Simulation summary

According to vdW-DF2, HfZr2TiSi4 (space group Pm) has a density of states within about 0.2 eV of the Fermi energy of 0.301 states/eV per atom. According to PBEsol, fcc Co has a density of states within about 0.2 eV of the Fermi energy of 1.125 states/eV per atom, an average Fermi velocity of 3.856 10⁵ m/s, a spin polarization near the Fermi level of -73.22 %, a G_VRH of 117.7 GPa, an isotropic Young's modulus in the Voigt–Reuss–Hill (VRH) scheme of 303.3 GPa and a second-order elastic constant C11 of 333.0 GPa. When it is measured, the Young's modulus is 199.7 GPa (β (fcc), 298 K) and the C11 is 225 GPa (298 K). When Co (P63/mmc) is measured, the shear modulus is 76.532 GPa. At the r2SCAN level, face-centered cubic Ti shows a density of states within about 0.2 eV of the Fermi energy of 1.565 states/eV per atom, an average Fermi velocity of 3.472 10⁵ m/s and a total energy relative to the hexagonal close-packed (A3) phase of 70.97 meV atom⁻¹. According to PBEsol, C15 CaAl2 (at 0.5 GPa) has a density of states within about 0.2 eV of the Fermi energy of 0.453 states/eV per atom and a Tm of 1470 K. Measurements on CaAl2 (C15, Fd-3m) at ambient pressure find a melting point of 1079 °C. According to r2SCAN, GeScGaS4 (space group R3m, rhombohedral) (on the lattice of GeScSbS4) has a density of states within about 0.2 eV of the Fermi energy of 0.162 states/eV per atom. According to PBEsol, ZnAl2CGe (space group P3m1, trigonal) (at 8 GPa) has a density of states within about 0.2 eV of the Fermi energy of 0.366 states/eV per atom. At the rev-vdW-DF2 level, HfTiVN3 (space group I4mm, tetragonal) shows a density of states within about 0.2 eV of the Fermi energy of 0.508 states/eV per atom. According to LDA, Ga2NP (space group P3m1, trigonal) (-4.5% biaxial strain in the (0001) plane, other dimensions held) has a density of states within about 0.2 eV of the Fermi energy of 0.094 states/eV per atom. At the PBEsol level, Ti2NiCN2 (space group P3m1, trigonal) shows a density of states within about 0.2 eV of the Fermi energy of 0.512 states/eV per atom. According to WC, Ti4VCN4 (space group R3m) (+1% uniaxial strain along [0001]) has a density of states within about 0.2 eV of the Fermi energy of 0.472 states/eV per atom. According to PBEsol, CuO (space group P42/mmc, tetragonal) has a density of states within about 0.2 eV of the Fermi energy of 0.545 states/eV per atom and an average Fermi velocity of 3.061 10⁵ m/s. At the revPBE level, body-centered cubic Na shows a density of states within about 0.2 eV of the Fermi energy of 0.458 states/eV per atom and an average Fermi velocity of 10.69 10⁵ m/s. At the LDA (VWN) level, NbNiCo2 (space group P4/mmm) (on the lattice of NbRhCo2) shows a density of states within about 0.2 eV of the Fermi energy of 0.803 states/eV per atom, an average Fermi velocity of 2.139 10⁵ m/s, a spin polarization near the Fermi level of -52.49 % and a maximum local spin moment of 0.391 μ_B. At the r2SCAN level, L12 YIn3 shows a density of states within about 0.2 eV of the Fermi energy of 0.419 states/eV per atom and an average Fermi velocity of 7.588 10⁵ m/s. At the r²SCAN+rVV10 level, AgCuIn (space group Imma, orthorhombic) shows a density of states within about 0.2 eV of the Fermi energy of 0.260 states/eV per atom. At the PBEsol level, Fe4Pd (space group Fmmm, orthorhombic) (on the lattice of Fe4Ni) shows a density of states within about 0.2 eV of the Fermi energy of 0.962 states/eV per atom, a spin polarization near the Fermi level of 19.45 % and a maximum local spin moment of 2.320 μ_B. At the PBE level, gray tin (Sn) shows a density of states within about 0.2 eV of the Fermi energy of 0.084 states/eV per atom, a G_VRH of 20.53 GPa, an isotropic Young's modulus in the Voigt–Reuss–Hill (VRH) scheme of 51.72 GPa, a second-order elastic constant C11 of 55.15 GPa, a second-order elastic constant C12 of 26.19 GPa and a second-order elastic constant C44 of 25.95 GPa. In experiments on it, the C11 is 70 GPa (inelastic neutron scattering data), the C12 is 29.3 GPa (inelastic neutron scattering) and the C44 is 32 GPa (inelastic neutron scattering data). In experiments on Sn (I41/amd), the shear modulus is 20.8 GPa (polycrystal, rolled). In experiments on Sn (tetragonal (white tin), I41/amd), the Young's modulus is 53 GPa. According to PBEsol, Mn3Ni3Sn2 (space group Amm2, orthorhombic) (+2.4% biaxial strain in the (001) plane, other dimensions held) has a density of states within about 0.2 eV of the Fermi energy of 0.906 states/eV per atom, a spin polarization near the Fermi level of -16.10 %, a maximum local spin moment of 2.413 μ_B, an E_strain of 14.45 meV atom⁻¹ and a half-trace of the in-plane stress tensor (compression negative) of 7.028 GPa. According to PBEsol, TaMo (space group Cmmm) has a density of states within about 0.2 eV of the Fermi energy of 0.678 states/eV per atom and an average Fermi velocity of 6.867 10⁵ m/s. At the PBE level, HfZr2CN2 (space group P-3m1, trigonal) shows a density of states within about 0.2 eV of the Fermi energy of 0.283 states/eV per atom. At the PBEsol level, Sn2GeSi (space group Pmm2, orthorhombic) (+0.5% biaxial strain in the (001) plane) shows a density of states within about 0.2 eV of the Fermi energy of 0.057 states/eV per atom. According to r2SCAN, NbMoS2Se2 (space group P3m1) (+1.6% biaxial strain in the (0001) plane) has a density of states within about 0.2 eV of the Fermi energy of 0.471 states/eV per atom. At the r2SCAN level, a sheet of HfVSSe3 shows a density of states within about 0.2 eV of the Fermi energy of 0.258 states/eV per atom, a spin polarization near the Fermi level of 61.91 % and a maximum local spin moment of 1.448 μ_B. According to r2SCAN, TaWC2 (space group P4/mmm, tetragonal) (+2.4% biaxial strain in the (100) plane) has a density of states within about 0.2 eV of the Fermi energy of 0.416 states/eV per atom, an average Fermi velocity of 8.027 10⁵ m/s and a half-trace of the in-plane stress tensor (compression negative) of 14.99 GPa.